Simulation summary

Calculations on rhombohedral SrSnS3 (R3m) with GLLB-SC yield an electron band mass of 0.27 m_0.
Calculations on tetragonal Eu7Co4InGe12 (P4/m) with PBE+U yield a net spin moment of 2.05 μ_B/atom.
Calculations on β-Si3N4 (P6_3/m) with PBE+D4 yield a calculated minimum direct band gap of 4.446 eV. In the lab, Si3N4 (cubic spinel, Fd-3m) shows a band gap of 4.8 eV (powder, soft X-ray absorption and emission spectroscopy).
With DFT-LDA, we obtain for tetragonal CePd2Ge2 (I4/mmm) (P = 8 GPa) an average volume per atom of 16.9 Å³/atom.
Calculations on rhombohedral MgZn6Se7 (R3m) (under biaxial strain of +0.8% in the (0001) plane) with DFT (PBE) yield an out-of-plane strain ε_⊥ for the (0001) orientation of -0.492 %.
Calculations on tetragonal SrPbSn2O6 (P4/mmm) with DFT (r2SCAN) yield a bulk modulus K of 169 GPa.
Calculations on Co5Cu3 (P-6m2) (+2.4% biaxial strain in the (0001) plane) with DFT (PBE) yield a near-Fermi-level density of states (DOS, window half-width ≈ 0.2 eV) of 0.832 states/eV per atom, a spin polarization near the Fermi level of -59.98 %, a largest atomic spin magnetic moment of 1.773 μB and a mean in-plane stress (negative in compression) of 7.709 GPa.
With RPBE, we obtain for monoclinic Hf3Ti2N5 (C2/m) (under biaxial strain of +1.5% in the (100) plane) a calculated E_g of 0.00 eV.
With PW91, we obtain for monoclinic HfTi3O8 (Cm) (under biaxial strain of -1% in the (100) plane) (remark: doubtful) a harmonic average of the effective mass of holes over crystal directions of 3.528 m_0.
With DFT-LDA, we obtain for orthorhombic GeSc2Se2Te2 (Imm2) (under biaxial strain of -3% in the (001) plane) an average volume per atom of 23.2 Å³/atom.
With DFT (r2SCAN), we obtain for a two-dimensional crystal of CuGaSeTe (remark: doubtful) a work function Φ of 4.91 eV.
Calculations on Mg3ZnSi2O8 (R-3m) (+0.8% biaxial strain in the (0001) plane) with SevenNet-0 (machine-learned potential) yield an average volume per atom of 9.9 Å³/atom.
With DFT (PBE), we obtain for Nb3Mn8Si (P3m1) a largest atomic spin magnetic moment of 0.980 μB.
Calculations on a sheet of Nb3WS4Se4 (+2% uniaxial strain in its plane, at right angles to a shortest lattice vector) with WC yield a calculated E_g of 0.00 eV.
Calculations on orthorhombic PdNiSi2 (Pmc2_1) (under biaxial strain of -3% in the (100) plane) with DFT (PBE) yield a maximum first-shell Pd–neighbour separation r_max of 2.784 Å and an out-of-plane strain ε_⊥ for the (100) orientation of 4.003 %.
With DFT (PBE), we obtain for Mg2Cd2S3Se (Cmmm) (+2% biaxial strain in the (010) plane) an a of 7.854 Å, a b of 10.76 Å, a lattice constant c of 3.925 Å, a crystal density of 4.493 g/cm^3, a nearest-neighbor distance averaged over all atoms of 2.681 Å and a shortest center-to-vertex distance in the Cd coordination polyhedron of 2.655 Å.
With BLYP, we obtain for NiAs-type CrTe (under biaxial strain of -1% in the (0001) plane) an average volume per atom of 25.1 Å³/atom. As measured, unstrained CrTe (P63/mmc) has a volume of 21.31 Å³/atom (diffraction).
Calculations on cubic K2AgMnF6 (Fm-3m) with DFT (PBEsol) yield a crystal density of 3.855 g/cm^3, a nearest-neighbor distance averaged over all atoms of 2.189 Å, an a of 8.489 Å and an average distance from the Mn site to its 6 nearest neighbors of 1.938 Å.
With DFT (r2SCAN), we obtain for tetragonal Cs2AuGaI6 (P4/mmm) a ΔH_f of -1.04 eV/atom.
With Vashishta (force field), we obtain for SiO2 (P1) (+0.5% biaxial strain in the (001) plane) an average volume per atom of 17.0 Å³/atom. Experimentally, unstrained SiO2 (P1) has a volume of 14.74 Å³/atom (diffraction).
Calculations on γ-P3N5 (Imm2) (-1.2% [001] uniaxial strain) with optB88-vdW yield a ΔE vs. the undeformed cell of 0.757 meV per atom and a uniaxial stress (+ tensile, − compressive) of -2.214 GPa.
Calculations on bcc Fe (Im-3m) with DFT (PBEsol) yield a near-Fermi-level density of states (DOS, window half-width ≈ 0.2 eV) of 0.915 states/eV per atom, an average Fermi velocity of 4.155 10⁵ m/s, a spin polarization near the Fermi level of 47.52 % and a largest atomic spin magnetic moment of 2.130 μB. When Fe (Im-3m) is measured, the ordered moment is 2.2 μB (bcc, for Fe, 0 K, neutron diffraction).
Calculations on orthorhombic Cs4AlVP4 (I222) with DFT-LDA (remark: doubtful: the gap is so narrow that the bands may be crossed or inverted) yield a calculated E_g of 0.04 eV.
With DFT (PBEsol), we obtain for hexagonal La2CoNi7Zn2 (P-6m2) (under biaxial strain of +2% in the (0001) plane) an out-of-plane strain ε_⊥ for the (0001) orientation of -1.397 %.